First-principles data

Compound	Space group	System	Method	Calculated minimum direct band gap [eV]	lab value
SbGa3Al2N6	Cm, #8	-	DFT (LDA)	0.641	-
clinopyroxene MgGeO3	C2/c, #15	-	HSE06@PBE	4.312	MgGeO3 (Pbca): optical gap = 5.68 eV (polycrystal, 295 K, diffuse reflectance)
1T-HfSe2	-	biaxially strained by +0.75% in the (0001) plane	GW (G0W0@LDA)	1.920	unstrained HfSe2 (1T, P-3m1): smallest direct gap = 2.02 eV (reflectivity)
ordered In0.2Al0.8P	R3m, #160	under uniaxial strain of -3% in the [0001] direction	DFT-HSE06	2.634	-
ordered Ga1.5Al0.5O3	R3, #146	-	HSE06@PBE	4.823	Ga1.5Al0.5O3 (alloy, monoclinic beta, C2/m): band gap = 5.15 eV (film, XPS energy loss onset)
La2GaAlO6	R-3	-	DFT-HSE06	5.978	-
Mg5S4Se	I-4m2	-	DFT-PBE	3.077	-
ordered InSb0.5P0.5	P-4m2, #115	using the In2AsP cell parameters	r²SCAN0+D4	1.451	-
ScGa4Al3N8	Pm, #6	under uniaxial strain of -3% in the [100] direction	PBE0	4.586	-
OsGe	P2_13, #198	+1.6% (111) biaxial strain, out-of-plane dimension fixed	DFT-PBEsol	0.341	-
wurtzite InP	P63mc	-	GW (G0W0@PBE)	1.340	InP (P63mc): band gap = 1.42 eV (nanostructure, 300 K, photoluminescence)
GeSe	-	isolated sheet, +1.5% uniaxial strain along the shortest lattice vector	HSE06@PBE	1.251	-